| Compound | Space group | System | Theory | Remark | Result | experiment |
|---|---|---|---|---|---|---|
| Al3Pd4Hf | R-3m | - | r2SCAN-L | - | ΔE_f -0.75 eV/atom | - |
| Cu4Mg2SiGeS8 | Amm2 | - | SevenNet-l3i5 (machine-learned potential) | - | incompressibility 70 GPa | - |
| InIrSr2O6 | C2/m | - | r²SCAN | - | density of states within about 0.2 eV of the Fermi energy 0.416 states/eV per atom; spin polarization near the Fermi level -99.66 %; highest spin moment of any atom 1.158 μ_B | - |
| NaP3O8 | C2/m | -3% uniaxial strain along [001], other dimensions held | QSGW | - | computed VBM–CBM gap 9.51 eV | - |
| Cu5Rh | Cmmm | - | r²SCAN | - | theoretical density 9.780 g/cc; average nearest-neighbor distance 2.519 angstrom; lattice parameter a 3.693 angstrom; unit-cell parameter b 10.68 angstrom; lattice parameter c 3.622 angstrom; avg. NN distance at the Cu site (12 neighbors) 2.561 angstrom | - |
| Al5Ni3PtIr | P4mm | -1.2% biaxial strain in the (001) plane | SevenNet-l3i5 (machine-learned potential) | - | atomic volume 12.9 Å3/atom | - |
| In5CuSe6S2 | R3m | on the lattice of Sc5CuSe6S2 | BLYP | - | computed VBM–CBM gap 0.00 eV | - |
| C7H7BrN2S | P-1 | at 2 GPa | r2SCAN+D3(BJ) | doubtful: the cell isn't fully relaxed | atomic volume 10.3 Å3/atom | C7H7BrN2S (P-1) at ambient pressure: volume 11.90 Å³/atom (100 K, diffraction) |
| BaScGeF | P4/nmm | on the lattice of BaScSiF | r²SCAN | - | elastic constant C33 49.65 GPa; elastic constant C44 21.05 GPa; Poisson's ratio from the Hill-averaged bulk and shear moduli 0.278; polycrystalline longitudinal elastic wave velocity v_l 4.091 km/s; polycrystalline transverse sound velocity 2.269 km/s; Debye characteristic temperature from elastic data 256.8 K | - |
| RuPd2Pt6 | Immm | - | PET-OMat-S (machine-learned potential) | - | ΔE_f 0.00 eV/atom | - |
| Ti2Rh | I4/mmm | - | rSCAN | - | density of states within about 0.2 eV of the Fermi energy 0.435 states/eV per atom; avg. Fermi velocity v_F 4.338 10⁵ m/s | - |
| BiGaIr2Nb2 | I-42d | on the lattice of Nb2Co2GaBi | HSE06 | - | computed direct band gap 1.053 eV; G_H 94.43 GPa; modulus of elasticity (Hill average) 259.6 GPa; elastic constant C11 456.3 GPa; elastic constant C12 290.4 GPa; elastic constant C13 290.3 GPa | - |
| Al4NiTi | F222 | - | HSE12 | - | density of states within about 0.4 eV of the Fermi energy 0.417 states/eV per atom | - |
| CuNi3S4 | P-43m | - | r²SCAN | - | Poisson's ratio from the Hill-averaged bulk and shear moduli 0.303; polycrystalline longitudinal elastic wave velocity v_l 4.264 km/s; polycrystalline transverse sound velocity 2.268 km/s; Debye characteristic temperature from elastic data 298.1 K | - |
| TiHf3N2 | Amm2 | -1% biaxial strain in the (001) plane | OFR2 | - | density of states within about 0.2 eV of the Fermi energy 0.429 states/eV per atom | - |
| MnCo2Fe9 | P4/mmm | - | HSE06 | doubtful: the cell isn't fully relaxed | ΔE_f 0.01 eV/atom | - |
| BaMo2O4 | Imma | - | HSE06 | - | highest spin moment of any atom 2.320 μ_B | - |
| Sc2MgN | P63/mmc | - | r²SCAN | - | atomic volume 17.9 Å3/atom | - |
| MgAg2SnSe4 | I-42m | +1.5% biaxial strain in the (110) plane | vdW-DF2 | - | computed VBM–CBM gap 0.00 eV | - |
| In5Au3Ag3Sn | P3m1 | - | HSE06 | - | ΔE_f -0.06 eV/atom | - |
| Co2O | Pnnm | on the lattice of Co2N | MS0 | doubtful: the cell isn't fully relaxed | magnetic moment per atom 1.35 μ_B/atom | - |
| PbTiScN | P-3m1 | on the lattice of ScTiSnN | r²SCAN | - | density of states within about 0.2 eV of the Fermi energy 0.433 states/eV per atom; G_H 82.56 GPa; modulus of elasticity (Hill average) 208.0 GPa; elastic constant C11 271.3 GPa; elastic constant C12 103.5 GPa; elastic constant C13 72.44 GPa | - |
| Re2Nb2S7Te | Pm | +1.5% uniaxial strain along [010], other dimensions held | rVV10 | doubtful: the gap is so narrow that the bands may be inverted | CBM effective mass 4.17 mₑ | - |
| Al3NAs2 | P-3m1 | - | PET-OMAD-S (machine-learned potential) | - | ΔE_f -0.25 eV/atom | - |